Simulation summary

Crystal & Space group & System & Method & Remark & Result & expt. \\
\hline
PbSiO3 & P2/c & - & optB88-vdW & - & a 11.243 Å; unit-cell edge length b 7.075 Å; c 13.054 Å; crystallographic angle β 119.43 ° & a = 11.195, b = 7.037 Å (single crystal, single-crystal X-ray diffraction, on the paper's own axes) \\
Sr2Co2O5 & Ima2 & - & AM05 & - & m_spin(Co) 1.95 μB; m_spin(O) 0.17 μB & ordered moment = 3.12 μB (for Co, give or take 0.13, the larger of two, on the octahedral site, at 10 K, by neutron diffraction, on a powder) \\
orthorhombic GeS & - & - & vdW-DF3-opt2 & - & a 10.530 Å; unit-cell edge length b 3.678 Å; c 4.279 Å & a = 10.47, b = 3.64, c = 4.3 Å (295 K, on the paper's own axes) \\
tetragonal BiOCl & - & - & optB88-vdW & - & average volume per atom 19.1 Å^3/atom & volume = 18.52 Å³/atom (diffraction) \\
VNa3B6O13 & P2_12_12_1, no. 19 & - & vdW-DF-cx & - & average volume per atom 10.7 Å^3/atom & volume = 10.77 Å³/atom (273 K, diffraction) \\
Pd2In3 & P-3m1 & - & HSEsol & - & formation energy per atom -0.67 eV atom⁻¹ & formation enthalpy = -285 kJ/mol, or -0.5908 eV/atom (300 K, high-temperature direct drop calorimetry) \\
rock-salt EuTe & - & - & optB88-vdW & without LO-TO splitting & maximum zone-center phonon frequency (no LO-TO splitting) 115 cm^-1 & EuTe (Fm-3m): highest zone-centre phonon = 109.5 cm⁻¹ (film, 5 K, far-infrared transmission) \\
rock-salt TaC & Fm-3m & - & vdW-DF3-opt2 & - & bulk modulus B_0 336 GPa & bulk modulus = 330 GPa (298 K, isothermal) \\
TiRu2Si & Fm-3m, no. 225 & - & MS2 & - & calculated E_g^dir 0.96 eV & - \\
8H hexagonal perovskite Ta3Ba4LiO12 & - & - & r2SCAN & - & cohesive energy (E_c) 6.64 eV atom⁻¹ & - \\
orthorhombic CrAg2O4 & - & r2SCAN-optimized structure & HLE17 & - & calculated E_g^dir 1.64 eV & - \\
omeiite (OsAs2) & Pnnm & on the r2SCAN structure & G₀W₀@HSE06 & - & calculated band gap 1.10 eV & optical gap = 0.9 eV (298 K, approximate, diffuse reflectance) \\
L12 SnPd3 & - & - & r2SCAN & - & formation energy per atom -0.50 eV atom⁻¹ & - \\
spinel Fe2MnO4 & - & - & r²SCAN+D4 & - & average volume per atom 10.8 Å^3/atom & volume = 10.96 Å³/atom (diffraction) \\
InP & - & - & vdW-DF-cx & - & calculated band gap 0.55 eV & band gap = 1.34 eV (zincblende, 300 K, direct) \\
Ta3N5 & Cmcm, no. 63 & - & r²SCANh & - & calculated band gap 2.23 eV & - \\